Within DFT-PBEsol, ordered HfSb$_{0.25}$As$_{0.5}$P$_{0.25}$(11-20) surface [P-6m2, #187] (5.6-Å-thick slab) is found to have a surface energy σ of 1.65 J/m2.
Within HISS, the (100) surface of BaCuCoF6 [C2] (8.4 Å film) is found to have a maximum local spin moment of 2.701 μB.
Zn substituting for Ag in K3Ag2F7 [Ccce] (1 in 4) was studied in vdW-DF2 (remark: doubtful: it includes the strain energy of another functional's geometry), where its substitution energy equals -3.71 eV.
Ba$_3$In$_2$As$_4$ [C2/m, #12] was studied in DFT-PBEsol, where its formation energy from the elements equals -0.83 eV per atom.
Within DFT-PBEsol, a mercury atom occupying a zinc lattice site (site 2 of 2) in α-Zn$_3$V$_2$O$_8$ (1 out of 6) is found to have a substitution energy of 2.92 eV.
Within PBEsol+SOC, YTaN$_2$ [P6$_3$/mmc, #194] is found to have a DOS within ~0.4 eV of E$_F$ of 0.054 states/eV per atom.
Experiment gives SnSSe (alloy, P-3m1) a band gap of 1.59 eV (nanostructure, diffuse reflectance). SnSSe [R3m, #160] was studied in vdW-DF-C09, where its theoretical max. energy gap near E$_F$ equals 0.605 eV and its theoretical HOMO-LUMO energy gap ΔE$_{HL}$ equals 0.605 eV.
Within r²SCAN+SOC, a platinum atom occupying an iridium lattice site in Ca$_2$La$_2$Ir [P2/m, #10] (1 out of 6) is found to have a DOS within ~0.4 eV of E$_F$ of 0.935 states/eV per atom.
Within r²SCAN+D3(BJ)-ATM, Pt$_4$Ag(10-11) surface [R-3m, #166] (7.2-Å-thick slab) (remark: doubtful: it includes the strain energy of another functional's geometry) is found to have a surface energy σ of 2.05 J/m2.
GaBiTe$_2$(10-10) surface [R-3m, #166] (7.6-Å-thick slab) was studied in DFT-PBEsol, where its valence band maximum below the vacuum level equals 4.62 eV.
Within HISS, a neutral S vacancy (site 4 of 4) in Cd4ZnS4Te [Cm] (30-atom cell) is found to have a theoretical HOMO-LUMO energy gap ΔE$_{HL}$ of 0.738 eV.
Bi$_3$Se$_3$O [P6$_3$/m, #176] was studied in r²SCAN+SOC (remark: doubtful), where its DOS within ~0.4 eV of E$_F$ equals 0.319 states/eV per atom.
A bismuth atom occupying an antimony lattice site (next to 4 Ga) in Ga$_5$AlAs$_4$Sb$_2$ [P3m1, #156] (1 out of 8) was studied in rev-vdW-DF2 (remark: doubtful: it includes the strain energy of another functional's geometry), where its substitution energy equals 0.52 eV.
A sodium atom occupying a calcium lattice site (14-fold site) in Ca$_2$PdAu$_3$In$_2$ [P3m1, #156] (1 out of 8) was studied in DFT-PBEsol, where its substitution energy equals 1.56 eV.
A neutral P vacancy (site 4 of 8) in InGa6AlP8 [P1] (32-atom cell, from the pure elements) was studied in hybrid DFT (HSE06) (remark: doubtful: it includes the strain energy of another functional's geometry), where its ΔE$_f$ equals 2.63 eV.
Within WC, ZnAl$_2$SeTe$_3$ [P1, #1] (remark: doubtful: it includes the strain energy of another functional's geometry) is found to have a formation energy from the elements of -0.50 eV per atom.
Within DFT (r2SCAN), a (100)-cut slab of MgRuGa (roughly 10 angstroms thick, using the ordered phase's crystallographic axes, outermost gallium atoms replaced by indium) is found to have a vacuum work function of 4.20 eV.
Within DFT (r2SCAN), In$_3$Ga$_5$NAs$_7$ [P1, #1] is found to have an energy relative to the composition-weighted average of Ga$_8$NAs$_7$ and In$_8$NAs$_7$ in their R3 forms of 42.70 meV per atom.
Sb$_6$STe$_8$ [Cm, #8] was studied in PET-OMAD-S+D3(BJ) (machine-learned potential) (remark: without LO-TO splitting), where its highest-frequency Γ mode without LO–TO splitting equals 212 cm⁻¹.
Ti4Mo [P21/m] was studied in DFT (r2SCAN), where its DOS within ~0.2 eV of E$_F$ equals 1.174 states/eV per atom.
Neutral antisite titanium on the gallium sublattice in TiRhPdGa [I-4m2, #119] (periodic cell with 32 atoms) was studied in hybrid DFT (HSE06) (remark: doubtful: the average over energy may be far from the value at the Fermi level itself, and can even change the other way), where its DOS within ~0.4 eV of E$_F$ equals 0.308 states/eV per atom.
Li substituting for Hg (site 2 of 2) in Hg2GeSe4 [I-4] (1 in 10) was studied in hybrid DFT (HSE06), where its substitution energy equals -0.40 eV.
Within DFT (LDA), a cobalt atom occupying a rhodium lattice site in YRhAl$_4$Ge$_2$ [R-3m, #166] (1 out of 4) is found to have a substitution energy of 0.94 eV.
Within AM05, VPt$_4$(110) surface [I4/m, #87] (4.3-Å-thick slab) is found to have a DOS within ~0.2 eV of E$_F$ of 1.603 states/eV per atom.